Simulation summary

MnCo$_{3}$ in No. 123 by GGA-PBEsol → volume per atom 11 Å3/atom
Mn$_{2}$Co$_{3}$PtNi$_{2}$ in No. 25 by r²SCAN+rVV10 → volume per atom 12 Å3/atom
Sc$_{6}$Co$_{2}$Ru$_{3}$ in No. 71 by r²SCAN → volume per atom 17 Å3/atom
YCu2AlGa in I4mm, at 10 GPa by vdW-DF2 → volume per atom 17 Å3/atom
G-phase MnAl$_{12}$, at 10 GPa by r²SCAN → volume per atom 14 Å3/atom
PtAg$_{3}$Cu$_{4}$ in No. 25, +0.75% biaxial strain in the (010) plane by GGA-PBEsol → volume per atom 14 Å3/atom
In$_{2}$Al$_{2}$NP$_{3}$ in No. 25 by GGA-PBEsol → volume per atom 20 Å3/atom
cubic palladium diselenide, at 2 GPa by GGA-PBEsol → volume per atom 19 Å3/atom [experiment: PdSe2 (Pbca) at ambient pressure: volume 21.20 Å³/atom (diffraction)]
A15 Nb3Si in Pm-3n, -1.5% biaxial strain in the (001) plane by PET-OMat-S (machine-learned potential) → volume per atom 17 Å3/atom [experiment: unstrained Nb3Si (Pm-3m): volume 18.79 Å³/atom (diffraction)]
InSbSeTe$_{2}$ in No. 166, R-3m order with 0% unlike pairs by r²SCAN+D3(BJ) → volume per atom 30 Å3/atom
HfSiO$_{4}$ (hafnium silicate) in No. 141, -0.5% biaxial strain in the (001) plane by HSE → volume per atom 11 Å3/atom [experiment: unstrained HfSiO4 (I41/amd): volume 10.73 Å³/atom (diffraction)]
Ba$_{3}$CaO$_{4}$ in No. 65 by rigid-ion Morse (force field) → volume per atom 19 Å3/atom